First-principles data

Calculations on TiSiO4 in Cmmm, no. 65 with PBEsol yield a calculated smallest direct gap of 1.086 eV.
Calculations on the (100) surface of Cd4ZnTe5 in Imm2 (9.2 Å film) with r2SCAN yield a calculated smallest direct gap of 1.855 eV. As measured, Cd0.8Zn0.2Te (alloy, F-43m) has an optical gap of 1.57 eV (300 K, transmission cut-on energy, optical transmission).
With PBE0@PBE, we obtain for a two-dimensional crystal of InBr in Cmcm, no. 63 (1-layer) a calculated smallest direct gap of 3.956 eV. In the lab, bulk InBr (Cmcm) shows a smallest direct gap of 2.33 eV (2 K, polarised reflection).
Calculations on a NaCl-type LiH(110) slab (thickness t = 4.2 Å) with PBEsol yield a calculated smallest direct gap of 2.667 eV.